Cu2FeI4 (I-42m) was studied in HSE06, where its net moment equals 0.00 μB/atom.

Within SCAN0, Cd1 Hg1 Mn2 S3 Se1 (Pm, No. 6) (fixed Zn2CdHgS3Se cell) is found to have a net moment of 1.25 μB/atom.

Al2 Mn1 Ti1 (P4/mmm, No. 123) was studied in PBEsol, where its net moment equals 0.60 μB/atom.

Within PBEsol+SOC, Rh2NiSb (I4/mmm) is found to have a net moment of 0.09 μB/atom.

Within optB86b-vdW+U, C1 Gd1 Sn1 (P4/nmm, No. 129) is found to have a net moment of 2.32 μB/atom.

Within r2SCAN+rVV10, Au2CrO2 (P-3m1) (-0.5% biaxial strain in the (0001) plane) (remark: doubtful: the k-mesh, or the interpolation on it, may be too coarse) is found to have a net moment of 0.54 μB/atom.

Fe1 Ru3 Sc4 (Im-3m, No. 229) was studied in MS0, where its net moment equals 0.40 μB/atom.

Within TM, Cd1 Co2 O3 (P3m1, No. 156) (remark: not the ground state) is found to have a net moment of 0.99 μB/atom.

Mn3 Nb2 Ti1 (P4/mmm, No. 123) (uniaxial strain ∥ [100]: -0.5%) was studied in PBEsol, where its net moment equals 0.04 μB/atom.

Within HISS, S4 Ti1 V1 (P2/m, No. 10) is found to have a net moment of 0.17 μB/atom.

Br6 Cu2 Mo1 (R-3, No. 148) ((0001) plane strained biaxially by -2.4%) was studied in rVV10, where its net moment equals 0.22 μB/atom.

Mn1 S4 Sn1 (P2/m, No. 10) was studied in optB88-vdW, where its net moment equals 0.49 μB/atom.

Heusler Co2MnGa (Fm-3m) (+1.6% uniaxial strain along [110]) was studied in HSE06, where its net moment equals 1.87 μB/atom. In experiments on unstrained Co2MnGa (L21 full Heusler (Cu2MnAl type), Fm-3m), the saturation moment per atom is 1.012 μB (magnetometry).

Cd1 O3 V1 (Cmcm, No. 63) was studied in r²SCAN, where its net moment equals 0.20 μB/atom. When Cd1 O3 V1 (Pnma) is measured, the net moment is 0.2 μB/atom (roughly, at 2 K, by SQUID magnetometry, on a polycrystal).

VHf2S3Se3 (P3m1) (on the lattice of VPt2S3Se3) was studied in HSE06, where its net moment equals 0.11 μB/atom.

Within LDA (VWN), Ir3 Mn1 (P4/mmm, No. 123) (remark: not the ground state) is found to have a net moment of 0.00 μB/atom.

Ag1 Co4 Cu1 Ti6 (I4/mmm, No. 139) was studied in PBEsol, where its net moment equals 0.28 μB/atom.

Cr1 Ir3 (P2/m, No. 10) was studied in optB88-vdW (remark: not the ground state), where its net moment equals 0.00 μB/atom.

Within AM05+SOC, 1T-VSe2 (uniaxial strain ∥ [0001]: -1%) is found to have a net moment of 0.21 μB/atom.

Mn1 Pt1 (P4/mmm, No. 123) was studied in LDA, where its net moment equals 0.00 μB/atom.

Mn2AlB2 MAB phase was studied in r²SCAN, where its net moment equals 0.19 μB/atom.

F6 Li1 Ru1 (P312, No. 149) ((11-20) plane strained biaxially by +1%) was studied in DD-PBE0, where its net moment equals 0.38 μB/atom.

Within BEEF-vdW, Ba2 O9 V3 (P21, No. 4) ((001) plane strained biaxially by -1%) is found to have a net moment of 0.07 μB/atom.

rhombohedral LaFeO3 (R-3c, No. 167) ((0001) plane strained biaxially by +2.4%) was studied in sX-LDA, where its net moment equals 1.00 μB/atom. In the lab, unstrained LaFeO3 (orthorhombic perovskite, Pnma) shows a saturation moment per atom of 0.0088 μB (single crystal, in a saturating field, weak ferromagnetic moment of canted antiferromagnet, bulk).

Mn1 Si1 Y1 (P4/nmm, No. 129) was studied in HSE06, where its net moment equals 1.27 μB/atom.

Al4 Co1 Fe2 Mn5 (I4mm, No. 107) was studied in BLYP, where its net moment equals 1.52 μB/atom.

Within PBEsol+SOC, CuAgCoBr4 (I-4) (+3% uniaxial strain along [110]) is found to have a net moment of 0.43 μB/atom.

Cs4IrO4 (C2/m) was studied in PBEsol, where its net moment equals 0.33 μB/atom.

Within TASK, KGdTe2 (R-3m) (+0.8% uniaxial strain along [0001]) is found to have a net moment of 1.75 μB/atom.

Al1 As4 Ga1 In1 V1 (Pm, No. 6) (uniaxial strain ∥ [100]: +0.8%) was studied in HSE06, where its net moment equals 0.25 μB/atom.

Al2 Co3 Cu1 (P4mm, No. 99) was studied in AM05, where its net moment equals 0.40 μB/atom.

Within PBEsol, L12 Ni3Fe ((001) plane strained biaxially by +2.4%, remaining dimensions unchanged) is found to have a net moment of 1.20 μB/atom. As measured, unstrained Fe0.25Ni0.75 (Pm-3m) has a saturation moment per atom of 1.22 μB (single crystal, 300 K, atomically ordered, volume magnetization).